Computed values

| compound | symmetry | case | theory | remark | result | experiment |
|---|---|---|---|---|---|---|
| tetragonal Mg₂HfSnO₆ | I4/m, #87 | - | DFT-PBEsol | - | theoretical smallest direct gap 2.194 eV | - |
| T-phase silver niobate | - | - | DFT (LDA) | - | theoretical E_gap 0.81 eV | AgNbO3 (perovskite): band gap = 2.7 eV (approximate value) |
| hexagonal WSTe | P6̄m2, #187 | +2.4% equibiaxial strain in (0001) | PBE+D3(BJ) | - | ε⊥ (normal to the (0001) plane) -0.874 % | - |
| trigonal MgGe₂SiO₅ | P3m1, #156 | - | rVV10 | - | volume 13.5 Å^3/atom | - |
| tetragonal BVO (BiVO₄) | P4/nbm, #125 | - | MACE-MPA-0 (machine-learned potential) | - | volume 13.0 Å^3/atom | BiVO4 (Pbcn): volume = 13.51 Å³/atom (diffraction) |
| CuPt-ordered InGaSb₂ | - | - | r2SCAN+D4 | doubtful: it includes the strain energy of another functional's geometry | relative energy vs. the C222 polymorph -202.9 meV atom⁻¹ | - |
| titanium nitride (TiN) | - | - | DFT-PBE | - | single-crystal elastic constant C44 163.8 GPa; Poisson's ratio (Voigt–Reuss–Hill average) 0.227; longitudinal wave velocity of the polycrystalline aggregate 9.883 km/s; polycrystalline shear wave velocity 5.875 km/s; Debye temperature from elastic wave velocities 911.0 K | C44 = 163 GPa (cubic), Poisson's ratio = 0.222 (ceramic, hot isostatically pressed at 180 MPa, about 99.3% dense, vibrating discs), longitudinal speed of sound = 9.4 km/s (Brillouin scattering), transverse speed of sound = 5.72 km/s (Brillouin scattering), Debye temperature = 636 K (B1, calorimetric, computed per mole of metal atoms only, low-temperature specific heat) |
| B2 CoAl | Pm-3m | - | AM05 | - | density of states N(E) averaged over approximately EF ± 0.2 eV 0.410 states/eV per atom; mean Fermi velocity ⟨vF⟩ 2.949 10⁵ m/s | - |
| TaVO4 | Cmmm | - | DFT-PBEsol | - | total magnetic moment per atom 0.32 μB per atom | - |
| tetragonal CsRb₃Cr₂F₁₂ | P4̄m2, #115 | - | DFT-r2SCAN | - | largest single-site spin moment (m_max) 1.950 μ_B | - |
| molybdenum(VI) oxide-II | - | -0.8% [010] uniaxial strain | rVV10 | - | volume 12.9 Å^3/atom | unstrained MoO3 (Pnma): volume = 12.69 Å³/atom (diffraction) |
| WMoSe4 | P-3m1 | +1.5% biaxial strain in the (0001) plane | vdW-DF-C09 | - | theoretical E_gap 0.73 eV | Mo0.5W0.5Se2 (monolayer, P63/mmc): optical gap = 1.57 eV (monolayer, 300 K, photoluminescence) |
| Sc3In2N5 | I4/mmm | - | DFT-PBE | - | volume 12.1 Å^3/atom | - |
| SnPtS₄ | - | sheet, +3% uniaxial strain along the shortest lattice vector, other dimensions fixed | DFT-HSE06 | - | conduction band minimum below the vacuum level 4.70 eV | - |
| trigonal titanium dioxide (TiO₂) | P3₂21, #154 | - | PBE0 | - | theoretical smallest direct gap 5.772 eV | TiO2 (anatase, I41/amd): smallest direct gap = 3.5 eV |
| cubic trichromium silicide (Cr₃Si) | Fm3̄m, #225 | - | DFT-PBEsol | - | bulk elastic modulus 233 GPa | - |